Calculated properties

orthorhombic iron(III) phosphate (FePO4) (Cmcm); r2SCAN+U; maximum on-site magnetic moment 3.98 Bohr magnetons; magnetic polarization J 0.00 T; E(lowest non-FM order) − E(FM) -23 meV per magnetic atom [lab value: FePO4 (Pnma): ordered moment 4.15 μB (for Fe, at 2 K, by neutron diffraction, on a powder)]
SmAgAs2 (Pnma); r2SCAN with the coupling to phonons; γ (r2SCAN, with SOC correction if any) 1.31 mJ/(mol K²)
orthorhombic YPdGe2 (Immm); DFT-r2SCAN; formation energy per atom -0.80 eV/atom
monoclinic Y2Pd5Au5 (C2/m); DFT-r2SCAN; formation energy per atom -0.61 eV/atom
cubic Sc2Ti2O7 (Fd-3m); r2SCAN+rVV10; V/N 10.6 Å3/atom
monoclinic Ru2O5 (C2/c); Meep, on r2SCAN; polarization extinction ratio (PER) of the wire grid at 248 nm 22.6 dB; WGP transmittance at 248 nm 46 %
tetragonal K2CdIn7 (P-4m2); DFT-r2SCAN; magnetic moment per atom 0.00 μB per atom
gamma-selenious anhydride; r2SCAN+rVV10; magnetic moment per atom 0.00 μB per atom
cubic GeTe (Fm-3m), no spin; rev-vdW-DF2; D_calc 6.21 g/cm³ [lab value: GeTe (halite, Fm-3m): density 6.14 g/cm³]
orthorhombic Zr2Se (Pnnm); DFT-r2SCAN; intermediate-to-maximum principal plasma frequency ratio 0.68; planar-surface αs 45 %; T_vis (daylight, 10 nm thick film) 24 %; localized surface plasmon resonance quality factor −ε1/ε2 at 633 nm 0.00; R at 633 nm 53 %; reflectance contrast between polarisations at 633 nm 6 points
monoclinic Ag5Al3 (C2/m); DFT-r2SCAN; B0 106 GPa
V2Si2O7 (P-1); DFT-r2SCAN; magnetic moment per atom 0.00 μB per atom
tetragonal Ag2CdGeTe4 (I-4); DFT-HSE06; minimum vertical separation between the two lowest conduction bands near the CBM (HSE06, up to 5 eV) 1.48 eV
hexagonal Sc3Ni2In3 (P-62m); linear response in r2SCAN; dimensionless e-ph coupling constant 0.41
orthorhombic lanthanum orthotantalate; AMSET without the carriers' screening of phonons (r2SCAN's bands fitted to HSE06's, with spin-orbit coupling); polar optical phonon (POP) fraction of intrinsic hole scattering at 600 K 92 %; thermoelectric power factor (PF) anisotropy ratio, best/worst axis, with hole doping optimized for the best axis (AMSET, T = 600 K) 4.4; p-type PF_max (AMSET, best axis, 600 K) 5.6 μW/(cm K²); hole conductivity σp from AMSET (10¹⁹ holes/cm³, 600 K) 1 S/cm; μh (p = 10¹⁹ cm⁻³, 600 K, AMSET) 1 cm² V⁻¹ s⁻¹
cubic CsCu3S3 (Pm-3n); DFT-r2SCAN; r2SCAN BTE mean free path Λ50 at 50% thermal conductivity accumulation at room temperature 41.1 nm; r2SCAN BTE 4ph share of heat-carrying phonon scattering at room temperature 12.7 %
orthorhombic Sr2Ni3Si2 (Pmma); DFT-r2SCAN; formation energy per atom -0.46 eV/atom
half-Heusler titanium nickel stannide (F-43m); HSE06 with spin-orbit coupling where it matters, at 300 K; conduction-band DOS effective mass from HSE06 1.53 m0
hexagonal YAgSi (P-62m); r2SCAN, with independent particles; 248 nm k value of the film 2.17; film refractive index at 248 nm 1.69
Mg2Ir6B (Fm-3m); a calculation of the electrons' pair interaction (RPA screening on LDA's bands); Fermi-surface-averaged screened Coulomb interaction μ 0.35
antiperovskite Ce3AlN (Pm-3m); DFT-r2SCAN; formation energy per atom -0.88 eV/atom
tetragonal ZnMnSnO4 (P4122); r2SCAN+U; rigidity modulus 52 GPa; Young's modulus E 141 GPa
Sr2IrCu (R3m), (0001) surface; r2SCAN+rVV10; surface energy 0.38 J m-2
cubic Ba2FeWO6 (Fm-3m); DFT-r2SCAN; formation energy per atom -2.66 eV/atom
monoclinic silver(I) tellurite (Ag2TeO3) (P21/c); HSEsol; formation energy per atom -0.56 eV/atom
PrNi2Bi2 (P4/nmm), (104) surface, no spin; r2SCAN+rVV10; surface energy 1.00 J m-2
Laves phase KBi2(331) surface; r2SCAN+rVV10; surface energy 0.34 J m-2
orthorhombic tungstic oxide (WO3) (Pbcm); r2SCAN with the gap of HSE06, with independent particles; largest principal refractive index in the long-wavelength limit 2.28; Wemple–DiDomenico oscillator energy 6.3 eV
Ba4PdO6 (R-3c); HSEsol; magnetic moment per atom 0.00 μB per atom
orthorhombic chromium antimonate (CrSbO4) (Cmmm); r2SCAN+U; magnetic moment per atom 0.00 μB per atom
monoclinic TeSe5 (C2); rev-vdW-DF2; magnetic moment per atom 0.00 μB per atom
AgCuHgSnS4 (I-4), temperature: 300; Boltzmann equation in the hybrid HSE06; average lattice thermal conductivity at room temperature from the Boltzmann transport equation (HSE06) 1.45 W m⁻¹ K⁻¹; lowest principal lattice thermal conductivity (LTC) at room temperature from an HSE06 phonon BTE calculation 1.28 W m⁻¹ K⁻¹; κL anisotropy (max/min) at room temperature from the HSE06 phonon BTE 1.19; mean ratio of phonon linewidth to phonon frequency at room temperature from the Boltzmann equation with HSE06 force constants 3.80 %; off-diagonal fraction κOD/κL at room temperature from phonon Boltzmann transport at the HSE06 level 7.45 %